{"compound": "Ti3GeO8", "space_group": "P2/m, No. 10", "method": "HSE06", "theoretical least direct gap [eV]": 3.26, "density [g/cm³]": 4.74, "energy above competing phases [meV/atom]": 28}
{"compound": "SrLaZn10", "space_group": "Pmmm, No. 47", "method": "r2SCAN, for the best-conducting or the mean polarisation", "remark": "above a zero of ε1 at 1.39 eV that is too damped to count", "energy of the lowest plasmon for the best-conducting or the mean polarisation [eV]": 11.64}
{"compound": "Sc4GeSe2", "space_group": "Cmcm, No. 63", "method": "r²SCAN", "volume [Å³/atom]": 21.2}
{"compound": "BaCu2O2", "space_group": "I4_1/amd, No. 141", "method": "harmonic phonons in HSE06 (as a correction to r2SCAN's)", "mean phonon frequency by HSE06 [cm⁻¹]": 239, "zero-point energy by HSE06 [meV per atom]": 44.5, "lowest frequency by HSE06 among the waves that double the primitive cell (negative if imaginary) [cm⁻¹]": 46.2, "top of the phonon spectrum by HSE06 [cm⁻¹]": 634}
{"compound": "zinc-blende GaP", "space_group": "F-43m", "method": "r2SCAN, averaged at 300 K, over all directions", "mean hole mass [mₑ]": 0.40, "lab value": "hole mass = 0.67 m_e (sphalerite)"}
{"compound": "hexagonal Bi2Ge2Te5", "method": "rev-vdW-DF2", "magnetic moment [μB/atom]": 0.00}
{"compound": "BaSrDy4O8", "space_group": "Pmc21", "method": "HSE06", "remark": "4f levels left out", "theoretical least direct gap [eV]": 4.90}
{"compound": "ScInSn", "space_group": "Cmcm, No. 63", "method": "Eliashberg theory (on r2SCAN's linear response, with PBEsol's spin-orbit correction)", "product of λ and the phonons' mean square energy in r2SCAN, with any correction for spin-orbit coupling [meV²]": 95, "logarithmic mean energy of the phonons that couple in r2SCAN, with any correction for spin-orbit coupling [meV]": 11.5}
{"compound": "ordered Mg0.5Cd0.5Te0.5S0.5", "space_group": "R3m, No. 160", "method": "r2SCAN+rVV10", "lattice thermal conductivity in its best direction at 300 K by the Boltzmann equation in r2SCAN [W/(m K)]": 7.84}
{"compound": "Sr2GdRuO6", "space_group": "P2_1/c, No. 14", "method": "Boltzmann equation in r2SCAN", "share of the lattice thermal conductivity that is tunnelling between modes at 300 K by the Boltzmann equation in r2SCAN [%]": 13.00, "mean width of the phonons, as a share of their frequency, at 300 K by the Boltzmann equation in r2SCAN [%]": 3.00}
{"compound": "Cu2GaBSe4", "space_group": "I-4", "method": "DD-r2SCANH with spin-orbit coupling", "theoretical band gap [eV]": 2.05}
{"compound": "MnP-type tungsten monophosphide(102) slab", "space_group": "Pnma, No. 62", "method": "PBEsol", "work function [eV]": 4.94}
{"compound": "orthorhombic strontium tin oxide", "space_group": "Pnma, No. 62", "method": "HSE06", "theoretical band gap [eV]": 3.53, "lab value": "band gap = 3.88 eV (powder, optical absorption edge)"}
{"compound": "ZrNb2C2", "space_group": "R-3m, No. 166", "method": "r²SCAN", "volume [Å³/atom]": 13.7}
{"compound": "TaPt2", "space_group": "Cmcm, No. 63", "method": "r²SCAN", "magnetic moment [μB/atom]": 0.00}
{"compound": "Mg2Ru3O8", "space_group": "C2/m, No. 12", "method": "HSE06", "theoretical band gap [eV]": 0.99}
{"compound": "TiTa2Nb2", "space_group": "R-3m, No. 166", "method": "r²SCAN", "shear modulus [GPa]": 47, "Young's modulus [GPa]": 129}
{"compound": "Ti3NbC4", "space_group": "Cmmm, No. 65", "method": "r2SCAN, for the best-conducting or the mean polarisation", "remark": "above a zero of ε1 at 1.18 eV that is too damped to count", "energy of the lowest plasmon for the best-conducting or the mean polarisation [eV]": 12.36}
{"compound": "AgMn4Se8", "space_group": "F-43m, No. 216", "method": "r²SCAN", "density [g/cm³]": 5.47, "energy above competing phases [meV/atom]": 16, "cohesive energy [eV/atom]": 3.39, "states at Fermi level [per eV per atom]": 0.40}
{"compound": "Ni2AlGe3", "space_group": "P-4m2, No. 115", "method": "r²SCAN", "magnetic moment [μB/atom]": 0.00}
{"compound": "Mg2ZnO3", "space_group": "P-3m1, No. 164", "method": "r²SCAN", "lattice thermal conductivity along a at 300 K by the Boltzmann equation in r2SCAN [W/(m K)]": 14.30, "lattice thermal conductivity along b at 300 K by the Boltzmann equation in r2SCAN [W/(m K)]": 14.30, "lattice thermal conductivity along c at 300 K by the Boltzmann equation in r2SCAN [W/(m K)]": 8.92, "free path beyond which half of the heat is carried at 300 K by the Boltzmann equation in r2SCAN [nm]": 12.8, "mean lattice thermal conductivity with one isotope of each element at 300 K by the Boltzmann equation in r2SCAN [W/(m K)]": 12.98, "share of the heat-carrying phonons' scattering that is by four-phonon collisions at 300 K by the Boltzmann equation in r2SCAN [%]": 9.3}
{"compound": "Fe2Co3Ga", "space_group": "P-3m1, No. 164", "method": "r²SCAN", "ratio of the second-greatest to the greatest of the three principal plasma energies": 1, "share of sunlight that a flat surface absorbs [%]": 40, "transmittance of daylight through a film 10 nm thick [%]": 18, "plasmonic quality −ε1/ε2 at 633 nm": 0.00, "reflectance at 633 nm [%]": 60, "contrast of the reflectance between polarisations at 633 nm [points]": 0}
{"compound": "La4Ni2InB6", "space_group": "R-3m, No. 166", "method": "r²SCAN", "shear modulus [GPa]": 71, "Young's modulus [GPa]": 168}
{"compound": "LaPdGa6", "space_group": "P4/mmm, No. 123", "method": "r2SCAN, from the Fermi surface", "mean plasma frequency [eV]": 4.73}